Simulation summary

Al2Ge9 (Pmma) by r²SCAN -> mean atomic volume 21.9 A^3/atom
O<sub>19</sub>V<sub>7</sub>Y (#186) by r²SCAN -> mean atomic volume 20.2 A^3/atom
Ba<sub>3</sub>O<sub>5</sub>Ti (#130) by HSE06 -> mean atomic volume 18.1 A^3/atom
BiPbPt (#189) by r²SCAN -> mean atomic volume 24.6 A^3/atom
O<sub>5</sub>Sb<sub>2</sub> (#56) by HSE06 -> mean atomic volume 12.3 A^3/atom [experimental value: O5Sb2 (C2/c): volume = 11.37 Å³/atom (diffraction)]
corundum-type Mg<sub>4</sub>O<sub>9</sub>Ta<sub>2</sub> by r²SCAN -> mean atomic volume 10.8 A^3/atom [experimental value: volume = 10.82 Å³/atom (diffraction)]
F<sub>30</sub>H<sub>11</sub>LiN<sub>6</sub>Sc<sub>12</sub> (#1) by r²SCAN -> mean atomic volume 12.2 A^3/atom
CaLaAlSiN4 (P21) by HSE06 -> mean atomic volume 13.0 A^3/atom
Cs<sub>2</sub>GeSe<sub>4</sub>Zn (#5) by r²SCAN -> mean atomic volume 34.8 A^3/atom
Re<sub>3</sub>RuV<sub>12</sub> (#221) by r²SCAN -> mean atomic volume 13.4 A^3/atom
CsCuSe<sub>2</sub> (#63) by r2SCAN+rVV10 -> mean atomic volume 37.9 A^3/atom
Ag<sub>8</sub>O<sub>19</sub>Sb<sub>6</sub> (#197) by r²SCAN -> mean atomic volume 12.7 A^3/atom